Q: What does r²SCAN give for the indium tungsten oxide In₆WO₁₂ (space group No. 148) (-3% biaxial strain in the (0001) plane)?
A: The lowest optical phonon at the zone centre (negative if imaginary) is 98.10 cm⁻¹, the mean electronic relative permittivity is 4.761, the long-wavelength refractive index (mean over directions) is 2.182 and the birefringence (extraordinary less ordinary index) is -0.068.

Q: What does HSE give for Cd₃Mg₂S₃Te₂ (space group No. 160) (-0.8% uniaxial strain along [11-20])?
A: The lowest optical phonon at the zone centre (negative if imaginary) is 26.20 cm⁻¹.

Q: What does GGA-PBEsol give for intermetallic TiAg₂Al (space group No. 225)?
A: The lowest optical phonon at the zone centre (negative if imaginary) is 114.0 cm⁻¹.

Task: estimate the MACE-MPA-0 (machine-learned potential) result for intermetallic Nb₃Ti₂Mo₄ (space group No. 164).
Answer: lowest optical phonon at the zone centre (negative if imaginary) 116.8 cm⁻¹

Task: estimate the GGA-PBEsol result for the beryllium cadmium oxide BeCdO₂ (space group No. 122) (at 12 GPa).
Answer: lowest optical phonon at the zone centre (negative if imaginary) 121.5 cm⁻¹, mean electronic relative permittivity 4.678, long-wavelength refractive index (mean over directions) 2.163 and birefringence (extraordinary less ordinary index) 0.000

Q: What does HSE12s give for intermetallic Nb₂CuSn (space group No. 123)?
A: The lowest optical phonon at the zone centre (negative if imaginary) is 135.4 cm⁻¹.

Q: What does GGA-PBEsol give for intermetallic Sc₂ZrIn (space group No. 123) (-1% biaxial strain in the (001) plane)?
A: The lowest optical phonon at the zone centre (negative if imaginary) is 104.8 cm⁻¹.

Task: estimate the GGA-PBEsol result for the lanthanum aluminum silver sulfide LaAl₄AgS₈ (space group No. 160).
Answer: lowest optical phonon at the zone centre (negative if imaginary) 34.55 cm⁻¹, mean electronic relative permittivity 6.790 and long-wavelength refractive index (mean over directions) 2.606

Q: What does LDA give for stannite CdCu₂SnTe₄?
A: The lowest optical phonon at the zone centre (negative if imaginary) is 44.64 cm⁻¹.

Q: What does MACE-MPA-0 (machine-learned potential) give for the lithium titanium telluride LiTiTe₂ (space group No. 164)?
A: The lowest optical phonon at the zone centre (negative if imaginary) is 94.31 cm⁻¹.

Task: estimate the r²SCAN result for BaCaAu2Ag2 (space group P-3m1).
Answer: lowest optical phonon at the zone centre (negative if imaginary) 44.65 cm⁻¹

Task: estimate the GGA-PBEsol result for anticotunnite Li₂O (-2.4% biaxial strain in the (001) plane).
Answer: lowest optical phonon at the zone centre (negative if imaginary) 155.7 cm⁻¹, mean electronic relative permittivity 3.087 and long-wavelength refractive index (mean over directions) 1.757
As measured, unstrained Li2O (Fm-3m) has an electronic permittivity of 2.68 (infrared reflectivity) and a refractive index of 1.644 (at 589.3 nm, 293 K).

Q: What does r²SCAN give for B4 MgSe?
A: The lowest optical phonon at the zone centre (negative if imaginary) is 60.67 cm⁻¹.

Task: estimate the GGA-PBEsol result for Ga₆N₅P (space group No. 157).
Answer: lowest optical phonon at the zone centre (negative if imaginary) 121.0 cm⁻¹, mean electronic relative permittivity 7.042, mean lattice thermal conductivity at 300 K 74.22 W/(m K), lattice thermal conductivity across the c axis at 300 K 70.75 W/(m K), lattice thermal conductivity along the c axis at 300 K 81.16 W/(m K) and mean lattice thermal conductivity at 300 K with a single isotope of each element 80.26 W/(m K)

Task: estimate the GGA-PBEsol result for intermetallic VRuIrGa (space group No. 216) (at 3 GPa).
Answer: lowest optical phonon at the zone centre (negative if imaginary) 183.0 cm⁻¹

Task: estimate the r²SCAN result for the strontium lead hafnium oxide SrPbHf₂O₆ (space group No. 44) (-2% uniaxial strain along [001]).
Answer: lowest optical phonon at the zone centre (negative if imaginary) 30.20 cm⁻¹, mean electronic relative permittivity 4.908 and long-wavelength refractive index (mean over directions) 2.216

Task: estimate the LDA+U result for the magnesium lanthanum hafnium oxide MgLa₂HfO₆ (space group No. 148).
Answer: lowest optical phonon at the zone centre (negative if imaginary) -64.77 cm⁻¹, mean electronic relative permittivity 4.807, long-wavelength refractive index (mean over directions) 2.192 and birefringence (extraordinary less ordinary index) -0.106

Q: What does r²SCAN give for Mg2Hg4Se5Te (space group P3m1)?
A: The lowest optical phonon at the zone centre (negative if imaginary) is 15.76 cm⁻¹.

Q: What does vdW-DF2 give for intermetallic MgLu₃Y₂ (space group No. 123)?
A: The lowest optical phonon at the zone centre (negative if imaginary) is 43.76 cm⁻¹.

Task: estimate the PET-MAD-S 1.6 (machine-learned potential) result for intermetallic Rh₃Al₅ (space group No. 35).
Answer: lowest optical phonon at the zone centre (negative if imaginary) -39.26 cm⁻¹

Task: estimate the r²SCAN result for AlAs₃B₂ (space group No. 156).
Answer: lowest optical phonon at the zone centre (negative if imaginary) 83.33 cm⁻¹, mean lattice thermal conductivity at 300 K 91.55 W/(m K), lattice thermal conductivity across the c axis at 300 K 109.0 W/(m K), lattice thermal conductivity along the c axis at 300 K 56.63 W/(m K) and mean lattice thermal conductivity at 300 K with a single isotope of each element 93.18 W/(m K)

Task: estimate the r²SCAN result for InGa2AlAs4 (space group Amm2) (-1% uniaxial strain along [100]).
Answer: lowest optical phonon at the zone centre (negative if imaginary) 49.73 cm⁻¹

Q: What does SG4 give for rock-salt PbTe (+3.6% uniaxial strain along [111])?
A: The lowest optical phonon at the zone centre (negative if imaginary) is 37.86 cm⁻¹.

Task: estimate the r²SCAN result for Ag₆AsPS₈ (space group No. 6) (-2.4% uniaxial strain along [100], other dimensions held).
Answer: lowest optical phonon at the zone centre (negative if imaginary) 21.83 cm⁻¹

Q: What does LDA give for Sc2S2Se (space group Immm)?
A: The lowest optical phonon at the zone centre (negative if imaginary) is 70.69 cm⁻¹.

Task: estimate the GFN1-xTB (tight binding) result for Ga2N (space group R-3m).
Answer: lowest optical phonon at the zone centre (negative if imaginary) 38.29 cm⁻¹

Task: estimate the r²SCAN result for the copper silicide Cu₇Si (space group No. 225) (+1% uniaxial strain along [110], other dimensions held).
Answer: lowest optical phonon at the zone centre (negative if imaginary) 82.72 cm⁻¹

Task: estimate the HSE12 result for Sr2HFCl2 (space group P-4m2).
Answer: lowest optical phonon at the zone centre (negative if imaginary) 103.4 cm⁻¹

Q: What does r²SCAN give for the copper mercury aluminum selenide CuHg₂AlSe₄ (space group No. 121)?
A: The lowest optical phonon at the zone centre (negative if imaginary) is 33.30 cm⁻¹, the mean lattice thermal conductivity at 300 K is 1.056 W/(m K), the lattice thermal conductivity across the c axis at 300 K is 1.222 W/(m K), the lattice thermal conductivity along the c axis at 300 K is 0.723 W/(m K) and the mean lattice thermal conductivity at 300 K with a single isotope of each element is 1.059 W/(m K).

Q: What does SevenNet-0 (machine-learned potential) give for intermetallic NiCuSn₄ (space group No. 123) (+2.4% shear strain between [110] and [001])?
A: The lowest optical phonon at the zone centre (negative if imaginary) is 37.51 cm⁻¹.

Q: What does HSE06+D3 give for Cl₂SeZn₂ (space group No. 164)?
A: The lowest optical phonon at the zone centre (negative if imaginary) is 59.95 cm⁻¹.

Task: estimate the PET-OMAD-S (machine-learned potential) result for Au₂Ga₂S₃Se (space group No. 5) (on the lattice of Ag2Ga2S3Se).
Answer: lowest optical phonon at the zone centre (negative if imaginary) -36.84 cm⁻¹